First-principles data

Calculations on the (100) surface of ZrLiSiAs [P4/nmm] (5.4 Å film) with DFT-LDA (remark: doubtful: it includes the strain energy of another functional's geometry) yield a specific surface energy of 1.98 J/m².

With DFT (PBEsol), we obtain for a (001) surface slab of BrLi (about 14 Å thick) a cell length a of 3.826 angstrom, an average nearest-neighbor distance ⟨dNN⟩ of 2.646 angstrom and a vertical distance between the top and bottom atoms of 10.95 angstrom.

Calculations on gamma′-AlNi₃ [Pm3̄m] with r2SCAN meta-GGA yield a DOS within ~0.2 eV of EF of 0.578 states/eV per atom, an average electron speed at the Fermi level of 3.185 10⁵ m/s, a DOS spin polarization near EF of -62.44 % and a highest spin magnetic moment among all atomic sites of 0.328 μ_B. As measured, it has an ordered moment of 0.075 μB (cubic Cu3Au type (L1_2), for Ni, magnetisation).

With DFT (PBEsol), we obtain for the (100) face of tetragonal NNbO [I4₁md] (5.9 Å film) an IP of 6.27 eV.

Calculations on the neutral N vacancy (VN) in rock-salt InN [Fm3̄m] (32-atom cell, In-rich) with DFT (PBE) (remark: doubtful: it includes the strain energy of another functional's geometry) yield a formation energy E_f of 1.77 eV.

Calculations on rhombohedral ordered GeS₁.₅Se₀.₅ [R3̄m] with DFT (PBEsol) (remark: doubtful) yield a DOS within ~0.4 eV of EF of 0.193 states/eV per atom.

With PBE+D3(BJ), we obtain for a neutral Sn antisite on the Si site (SnSi) (site 3 of 4) in monoclinic ordered Sn₀.₅Ge₀.₅Si₂N₄ [Pm] (28-atom cell) a theoretical maximum bandgap in the neighbourhood of the Fermi energy of 2.644 eV and a theoretical HOMO-LUMO gap of 2.644 eV.

With HSEsol, we obtain for the (0001) face of low quartz (O₂Si) (9.2 Å film) an electron affinity (EA) of 4.50 eV. In experiments on O2Si (amorphous), the electron affinity is 0.9 eV (300 K, approximate).